First-principles data

cubic CaO3Ti was studied in DFT-LDA, where its heat of formation equals -3.60 eV per atom. In experiments on CaO3Ti (Pnma), the formation enthalpy is -1660.6 kJ/mol (298 K).

Within DFT (PBEsol), BaTiAs2 (space group P63/mmc) is found to have an electronic density of states near the Fermi level (within about 0.2 eV) of 0.289 states/eV per atom.

Within Stillinger-Weber (force field), CdHgS4Zn2 (space group Aem2, No. 39) is found to have a VRH shear modulus G of 27.33 GPa, an isotropic Young's modulus in the Voigt–Reuss–Hill (VRH) scheme of 72.75 GPa, a highest Γ-point phonon frequency of the simulation cell of 451.7 1/cm, a total energy with respect to the I-4-ordered phase of 1.616 meV atom⁻¹, a ν (Hill average) of 0.331 and a speed of sound (longitudinal, polycrystalline) of 4.506 km/s.

C5H8Cl8V2O5 (space group P21/c) was studied in r2SCAN+D3(BJ)-ATM, where its volume per atom equals 15.1 Å^3/atom.

CaIrO3-type GeMgO3 was studied in TM, where its volume per atom equals 9.2 Å^3/atom. Measurements on GeMgO3 (C2/c) find a volume of 10.88 Å³/atom (293 K, diffraction).

Within vdW-DF-cx, CuInO6Sn2 (space group R3, No. 146) (uniaxially strained by +2% along [11-20]) is found to have an energy relative to the unstrained structure of 2.715 meV atom⁻¹ and a tension-positive uniaxial stress of 3.415 GPa.

Within r2SCAN meta-GGA, SrPbF6 (space group R-3) is found to have an incompressibility of 51 GPa.

MoO12W3 (space group I4mm, No. 107) (uniaxially strained by +2.4% along [100]) was studied in GW (G₀W₀@r2SCAN) (remark: doubtful), where its extinction coefficient at 589 nm equals 0.340.

InNi6Zn (space group P-6m2, No. 187) (↑↓↑↓ spin stacking of (0001) planes) was studied in DFT (PBEsol), where its electronic density of states near the Fermi level (within about 0.2 eV) equals 1.624 states/eV per atom, its largest on-site spin moment equals 0.000 μB and its ΔE relative to the ferromagnetic (FM) start equals 9.73 meV per Ni atom.

La3RuSn (space group Pm-3m, No. 221) (at 1 GPa) was studied in HSE06 hybrid DFT, where its volume per atom equals 31.5 Å^3/atom.

Mg2PbSe2Te (space group Immm, No. 71) was studied in MACE-MPA-0 (machine-learned potential), where its volume per atom equals 26.2 Å^3/atom.

Cd4Cu2OS5 (space group C2/m, No. 12) was studied in SOGGA, where its electronic density of states near the Fermi level (within about 0.4 eV) equals 0.251 states/eV per atom.

GeMn2Sn (space group P4/mmm, No. 123) was studied in DFT (PBEsol) (remark: not the ground state), where its net magnetic moment μ equals 0.84 μB per atom.

Within r2SCAN+rVV10, WCo3Si5 (space group I-4m2) (-0.8% biaxial strain in the (001) plane) is found to have a volume per atom of 13.0 Å^3/atom.

Ca4HfO8Pt (space group P2/m, No. 10) (-4.5% (010) biaxial strain) was studied in AM05, where its calculated minimum vertical band gap equals 0.989 eV.

Within DFT (PBEsol), ScInSi2 (space group P-3m1) (on the lattice of ScAlSi2) is found to have an electronic density of states near the Fermi level (within about 0.2 eV) of 0.304 states/eV per atom.

AsMnS4 (space group C2/m, No. 12) (magnetic moments in a 120° spiral) was studied in HSE06 hybrid DFT, where its calculated E_g equals 0.00 eV.

Within DFT (PBEsol), Ag2Li2S4Ti (space group C2, No. 5) is found to have a total energy with respect to the I-42m-ordered phase of -28.49 meV atom⁻¹.

Al4Co4MoNbTi2 (space group Cm, No. 8) was studied in DFT (PBEsol), where its electronic density of states near the Fermi level (within about 0.4 eV) equals 0.695 states/eV per atom.

AuNaS2 (space group C2/m, No. 12) was studied in DFT (PBEsol), where its calculated minimum vertical band gap equals 1.104 eV.

AlCr3N2 (space group P63/mmc, No. 194) was studied in SevenNet-l3i5 (machine-learned potential), where its incompressibility equals 111 GPa.

MoV11 (space group Immm, No. 71) (uniaxially strained by -0.75% along [010]) was studied in r2SCAN meta-GGA, where its electronic density of states near the Fermi level (within about 0.4 eV) equals 1.474 states/eV per atom, its energy relative to the unstrained structure equals 0.418 meV atom⁻¹ and its tension-positive uniaxial stress equals -1.418 GPa.

HgMg3Se3Te (space group Ima2, No. 46) was studied in PBEsol+D3(BJ) (remark: doubtful: it includes the strain energy of another functional's geometry), where its total energy with respect to the R3m-ordered phase equals 2.063 meV atom⁻¹.

C14H12N2Se4 (space group P-1, No. 2) (at 2 GPa) was studied in GW (G₀W₀@HSE06), where its calculated E_g equals 1.87 eV.